Simulation summary

lithium copper chloride Li3CuCl4 (No. 221) | r2SCAN+rVV10 | m*_DOS,e: 0.35 m₀ | minimum directional electron effective mass: 0.35 m₀ | electron effective mass in the heaviest direction: 0.35 m₀ | energy separation to the next conduction band at the CBM: 2.97 eV | DOS effective mass md* for holes: 5.67 m₀ | lowest hole effective mass in any crystal direction: 1.04 m₀
La-Au-Al compound LaAu2Al2 (No. 129) | r²SCAN | frequency of the lowest-lying optical mode: 55 cm⁻¹ | maximum zone-center phonon frequency without the nonanalytic correction: 301 cm⁻¹ | frequency ω for in-phase motion of lanthanum and its periodic copies: 97 cm⁻¹
S4SbTl3 (No. 2) | r2SCAN+rVV10 | magnetic moment per atom: 0.0 μB per atom
BrCl3Nb (No. 12) | HSE06 | calculated bandgap energy: 2.0 eV
BO5SiTb (No. 144) | r²SCAN (remark: 4f levels left out) | calculated bandgap energy: 6.0 eV
AsCsGaGe5Te (No. 38) | r²SCAN | atomic volume: 27 Å³ per atom
neodymium antimonide NdSb2 (No. 64) | r2SCAN+rVV10, from the Fermi surface | average plasma frequency: 3.48 eV
Zr-Pt compound Zr2Pt (No. 139) | PBEsol | minimum eigenvalue of the electron-phonon resistivity tensor ρe-ph at room temperature: 16.34 micro-ohm cm | resistivity anisotropy ρ_max/ρ_min: 1.02 | Ziman resistivity ρe-ph at T = 77 K: 3.29 micro-ohm cm | phonon-limited (1/ρ)(dρ/dT) at room temperature: 0.348 % per K | Drude scattering time τ at room temperature: 11.7 fs | unscreened plasma energy ħω_p calculated with the PBEsol functional: 5.04 eV
potassium nickel sulfide K2NiS2 (No. 36) | r2SCAN+rVV10 | magnetic moment per atom: 0.0 μB per atom
MgSi(PO4)2 (C2/m) | r²SCAN | calculated minimum direct band gap: 5.99 eV
delafossite AgLuO2 | HSE06, of the electrons alone, at long wavelengths | optical birefringence: 0.056 | refractive index n: 2.076
BaGe4 (I4/mmm) | r²SCAN | heat of formation: -0.2 eV per atom
Ag2Ba3Ge2Te (No. 166) | r²SCAN | density ρ: 5.80 g/cm^3 | formation energy with respect to competing phases: 74 meV/atom | cohesive energy: 3.57 eV per atom | density of states at the Fermi energy: 0.67 per eV per atom
Au-Zn-Al compound Au4Zn3Al5 (No. 111) | r²SCAN | atomic volume: 18 Å³ per atom
BH4Li (No. 62) | r²SCAN | density ρ: 0.70 g/cm^3 | formation energy with respect to competing phases: -63 meV/atom | cohesive energy: 3.23 eV per atom; vs lab value: density 660 kg/m³, or 0.66 g/cm³ (298 K)
Mg-In compound MgIn2 (No. 65) | r²SCAN | atomic volume: 24 Å³ per atom
H2LaScSi2 (No. 38) | r²SCAN | intrinsic resistivity at 300 K: 27 micro-ohm cm
Br2FSnTl (No. 44) | HSE06 | calculated minimum direct band gap: 3.76 eV
ClNO (No. 62) | r2SCAN+D4 | heat of formation: -0.1 eV per atom
GeLi2O5Ti (No. 31) | r²SCAN | heat of formation: -2.5 eV per atom
Ti2SnB2 (P-6m2) | r²SCAN | ρ(300 K) for 8 nm × 8 nm wire from r2SCAN: 25.1 micro-ohm cm
tungsten beryllium boride WBeB (No. 109) | PBEsol | heat of formation: -0.3 eV per atom
AsCoS (No. 31) | r²SCAN | atomic volume: 15 Å³ per atom; vs lab value: AsCoS (Pca21): volume 14.51 Å³/atom (diffraction)
copper zinc indium oxide CuZn2InO4 (No. 164) | r²SCAN | heat of formation: -1.5 eV per atom
sodium arsenide Na3As (No. 194) | G0W0 with spin-orbit coupling | calculated bandgap energy: 1.1 eV
ytterbium platinum germanide YbPt4Ge12 (No. 204) | r²SCAN | density ρ: 9.39 g/cm^3 | cohesive energy: 4.53 eV per atom | density of states at the Fermi energy: 0.504 per eV per atom
sodium tantalum oxide NaTa4O6 (No. 123) | r2SCAN+rVV10 | calculated bandgap energy: 0.0 eV
B2CoO6Rh (No. 148) | r²SCAN | density ρ: 5.53 g/cm^3 | formation energy with respect to competing phases: 20 meV/atom | cohesive energy: 5.79 eV per atom
BaClNSr (No. 11) | r²SCAN | ε_inf: 4.58
sodium indium tin telluride NaInSnTe4 (No. 82) | r2SCAN+rVV10 | density ρ: 4.77 g/cm^3 | formation energy with respect to competing phases: 46 meV/atom | cohesive energy: 2.92 eV per atom
potassium sodium copper phosphide KNa2Cu3P2 (No. 166) | HSE06 | calculated bandgap energy: 1.3 eV
1T-NbSe2 (No. 164) | r2SCAN+rVV10 | heat of formation: -1.0 eV per atom